formula & space group & system & functional & remark & result & observed \\
\hline
Al2NP & R3m & - & revPBE & - & calculated band gap 0.00 eV & - \\
Ga$_{2}$InPSb$_{2}$ & P3m1 & - & DFT (PBE) & - & lattice constant a 4.329 Å; lattice constant c 10.70 Å; density 5.058 g/cm³; mean distance to the nearest neighbour 2.582 Å; shortest distance between two atoms 2.386 Å & - \\
wurtzite InN & P63mc & neutral In interstitial, 36-atom cell & optB88-vdW & - & calculated widest gap near the Fermi level 0.442 eV; calculated gap between filled and empty levels 0.000 eV & undoped InN (wurtzite, P63mc): band gap = 0.7 eV (298 K, approximate) \\
K3NbO8 & I-42m & neutral O vacancy (5-fold site), 24-atom cell, from the pure elements & r2SCAN+D3(BJ) & - & formation energy -0.06 eV & - \\
In4Sb3As & P-43m & neutral Sb vacancy, 32-atom cell & DFT (PBE) & - & mean outward shift of the defect site's first shell of neighbours -0.351 Å; largest shift of a host atom 0.376 Å & - \\
CrMnGe$_{2}$ & Fm$\bar{3}$m & (110)-oriented surface, 4.1 Å slab & DFT (LDA) & - & magnetic moment 1.14 μB per atom & - \\
Hf$_{3}$GeO$_{8}$ & P$\bar{4}$3m & point defect V$_\text{Hf}^{0}$, vs. pure elements, 24 atoms/cell & r2SCAN+rVV10 & doubtful: it includes the strain energy of another functional's geometry & formation energy 18.01 eV & - \\
3R-tungsten disulfide & - & ultrathin sheet, 1-layer slab & SevenNet-0+D3(BJ) (machine-learned potential) & - & formation energy -0.92 eV per atom & - \\
orthorhombic platinum silicide & Pnma & (010)-oriented surface, 5.4 Å slab & PET-OMat-S (machine-learned potential) & - & surface energy 1.37 J/m² & - \\
SnSi$_{2}$ & P3m1 & point defect Sb$_\text{Sn}$ (site 1 of 4), on 1 of 12 sublattice sites & DFT (PBEsol) & - & density of states within about 0.4 eV of the Fermi level 0.190 states/eV per atom & - \\
CaH$_{4}$CdO$_{4}$ & P2/m & - & PBE+D3(BJ) & - & lattice constant a 4.699 Å; lattice constant b 3.574 Å; lattice constant c 6.144 Å; density 3.549 g/cm³; mean distance to the nearest neighbour 1.248 Å; β of the conventional cell 90.69 ° & - \\
NaLiTaNbO6 & C2 & - & DFT (PBE) & - & mean distance from Li to its 4 nearest neighbours 2.053 Å; mean distance from Na to its 4 nearest neighbours 2.381 Å & - \\
Ga$_{3}$As$_{2}$Sb & Imm2 & (010)-oriented surface, 12.5 Å slab & DFT (PBE) & - & surface energy 0.56 J/m² & - \\
A15 SnZr$_{3}$ & - & point defect Y$_\text{Zr}$, on 1 of 24 sublattice sites & DFT (PBEsol) & - & lattice constant a 5.585 Å; mean distance from the doped site to its 14 nearest neighbours 3.287 Å; change in volume per atom 0.967 % & - \\
NbTaLi$_{2}$O$_{6}$ & R3 & - & MACE-MPA-0 (machine-learned potential) & - & formation energy -2.76 eV per atom & - \\
LiInTe2 & P3m1 & (11-20) surface, 9.0 Å film & PBE+D3(BJ) & - & electron affinity 4.39 eV & - \\
SnPdCu$_{2}$ & P2$_{1}$/m & (010)-oriented surface, 8.8 Å slab & DFT (PBEsol) & - & surface energy 1.15 J/m² & - \\
NbTaS$_{2}$Se$_{2}$ & C2/m & - & PBE+D3(BJ) & - & volume 20.3 Å³ per atom & - \\
rutile germanium dioxide & - & point defect Al$_\text{Ge}$, on 1 of 8 sublattice sites & DFT (PBEsol) & doubtful & substitution energy -1.85 eV & - \\
Mo$_{2}$W$_{3}$C$_{2}$P$_{3}$ & P3m1 & - & DFT (r2SCAN) & - & density of states within about 0.4 eV of the Fermi level 0.360 states/eV per atom & - \\
TlNaO$_{2}$ & R$\bar{3}$m & point defect Na$_\text{Tl}^{0}$, supercell of 28 atoms & DFT (PBEsol) & - & calculated widest gap near the Fermi level 1.003 eV; calculated gap between filled and empty levels 0.000 eV & - \\
Al$_{2}$GaScN$_{4}$ & Pm & point defect Cd$_\text{Ga}$, on 1 of 4 sublattice sites & DFT (PBEsol) & - & substitution energy 3.85 eV & - \\
GeSiO$_{4}$ & P2$_{1}$/c & (001)-oriented surface, 4.7 Å slab & DFT (LDA) & - & surface energy 1.41 J/m² & - \\
β-MoB & Cmcm & (001) surface, 10.7 Å film & DFT (r2SCAN) & - & work function 4.25 eV & - \\
2H-CuScO$_{2}$ & P6$_{3}$/mmc & - & DFT (PBEsol) & - & calculated smallest direct gap 2.328 eV & CuScO2 (3-layer polytype, R-3m): optical gap = 3.88 eV (powder, UV-vis absorption spectra) \\
SnSi2Ge3 & P1 & - & DFT (PBEsol) & - & lattice constant a 4.051 Å; lattice constant b 7.053 Å; lattice constant c 10.72 Å & - \\
Al$_{6}$Ni$_{3}$Co$_{2}$Ir & I4/mmm & point defect Al$_\text{Ni}^{0}$ (14-fold site), supercell of 24 atoms & LAK & - & density of states within about 0.4 eV of the Fermi level 0.269 states/eV per atom; spin polarisation near the Fermi level 14.08 % & - \\
Cr$_{2}$MoSi$_{6}$ & C222 & (001)-oriented surface, 12.9 Å slab & DFT (LDA) & doubtful & work function 4.53 eV & - \\
cobalt aluminide (CoAl) & R$\bar{3}$m & (10$\bar{1}$0)-oriented surface, 5.4 Å slab & revPBE & - & work function 3.93 eV & - \\
iron (Fe) & I4/mmm & point defect Al$_\text{Fe}$, on 1 of 32 sublattice sites & SevenNet-0 (machine-learned potential) & doubtful: it relaxed to a cell whose proportions differ from the given one's by over 8% & substitution energy -0.75 eV & - \\
VTiO$_{4}$ & Cmmm & - & LAK & - & magnetic moment 0.17 μB per atom & - \\
TiVSi4 & Amm2 & (010) surface, 6.9 Å film & rVV10 & doubtful: it includes the strain energy of another functional's geometry & surface energy 1.81 J/m² & - \\